Within DFT (r2SCAN), Eu₂BrF₃ (P3̄m1) is found to have an E_form of -3.65 eV atom⁻¹. La₂Fe₂Si₂N (C2/m) was studied in DFT (r2SCAN), where its E_form equals -0.75 eV atom⁻¹. Na₂Ba₂OTe₂ (I4/mmm) was studied in hybrid DFT (HSE06), where its theoretical VBM–CBM gap equals 2.51 eV. Within DFT (PBE), LaHfTa₂N₅ (Cmcm) is found to have an E_form of -1.34 eV atom⁻¹. Within DFT (PBE), Ag₃SI (R3) is found to have a theoretical density of 6.65 g/cc, an energy above the lowest-energy combination of other phases of 60 meV/atom and an energy of cohesion of 2.48 eV atom⁻¹. In the lab, Ag3SI (β, Pm-3m) shows a density of 6.86 g/cm³ (single crystal, measured density). Within r2SCAN+U, alpha-cristobalite AlPO₄ is found to have a theoretical density of 2.30 g/cc and an energy above the lowest-energy combination of other phases of 7 meV/atom. When it is measured, the density is 2.28 g/cm³ (orthorhombic (pseudotetragonal), calculated from X-ray cell). Within DFT (r2SCAN), Co2Ag15O3 (P-3m1) is found to have a theoretical VBM–CBM gap of 0.00 eV. Na₂O₂ (Pa3̄) was studied in DFT (r2SCAN), where its volume per atom equals 13.4 Å³ per atom. In the lab, Na2O2 (P-62m) shows a volume of 12.48 Å³/atom (diffraction). ThTiF₈ (Pm) was studied in r2SCAN+rVV10, where its theoretical VBM–CBM gap equals 3.71 eV. Within DFT (r2SCAN), CsClO₄ (P4/nmm) is found to have a net spin moment of 0.00 μ_B/atom. Within DFT (PBE), ThCr2Si2-type BaZn₂P₂ is found to have a net spin moment of 0.00 μ_B/atom. Ce₃Ti₂N₆ (I4/mmm) was studied in DFT (r2SCAN), where its volume per atom equals 13.6 Å³ per atom.